Computed values

compound  space group  case  functional  remark  result  expt.
InAl3As2P2  C2  -  PET-OMAD-S+D3(BJ) (machine-learned potential)  -  heat of formation -0.36 eV/atom  -
Cd2ZnBr6  P-3m1  -  HSE06@PBE  -  calculated energy gap 3.87 eV  -
Zn2InAl3O8  Cm  -  PBE  -  heat of formation -2.26 eV/atom  -
CaMg2Bi2  P-3m1  -  PBE  -  cell volume per atom 30.7 Å^3/atom  volume 29.57 Å³/atom (173 K, diffraction)
SrN2 (strontium pernitride)  I4/mmm  -  PBEsol  -  lowest ω_opt(Γ) (< 0 if imaginary) 245.8 cm⁻¹  -
Bi2Se3  -  sheet  revPBE+D3(BJ)  -  in-plane ⟨Y_2D⟩ 65.56 N/m  -
wurtzite indium(III) antimonide  -  -0.75% strain applied along the [1-100] axis  PET-OMAD-S (machine-learned potential)  without LO-TO splitting  highest phonon wavenumber at q = 0 (without LO–TO splitting) 175 cm⁻¹  unstrained InSb (zincblende, F-43m): highest zone-centre phonon 179.6 cm⁻¹ (300 K, polarized micro-Raman)
LaYH6O6  P-6  +2.4% biaxial strain in the (0001) plane  PBEsol  -  harmonic mean of the directional hole effective masses 1.017 mₑ; total energy per atom referenced to zero strain 3.361 meV/atom; mean in-plane normal stress in the tension-positive convention 2.445 GPa  -
MgCdCuO3  Cmcm  -  PET-OMat-S (machine-learned potential)  -  B_0 107 GPa  -
Hg2SSe  P4/mmm  -  r²SCAN+SOC  -  mean density of states in a window of roughly ±0.2 eV centred on E_F 0.453 states/eV per atom; average Fermi velocity 5.091 10⁵ m/s  -
Ga7P4Sb3  Cm  under biaxial strain of +0.75% in the (001) plane  TASK  -  calculated E_g^dir 1.022 eV  -
ScTi3N4  Pm-3m  constrained to the ScIn3N4 lattice  PET-OMAD-S (machine-learned potential)  -  B_0 96 GPa  -